DFT results

Compound; Symmetry; Method; Modulus of rigidity (G) [GPa]; E [GPa]; lab value
CaHf3S6; R-3; r2SCAN+rVV10; 35; 87; -
B8 Sc1 V3; P6/mmm, no. 191; r2SCAN meta-GGA; 253; 576; -
Zn7O6S; P63; r2SCAN meta-GGA; 41; 112; -
Br2 C1 N1 Ta1 Ti1; Pmm2, no. 25; r2SCAN meta-GGA; 28; 68; -
Ca1 I3 La1 Si1; P3m1, no. 156; r2SCAN meta-GGA; 7; 17; -
YB2C2; P4/mbm; r2SCAN meta-GGA; 131; 318; shear modulus = 87 GPa (polycrystal), Young's modulus = 207 GPa (polycrystal)
As1 K1 S2; C2/c, no. 15; r2SCAN+rVV10; 8; 20; -
As₄S₆ (diarsenic trisulfide); Fd3̄m, no. 227; r2SCAN+rVV10; 4; 10; As4S6 (amorphous): shear modulus = 6 GPa, Young's modulus = 15.9 GPa (298 K)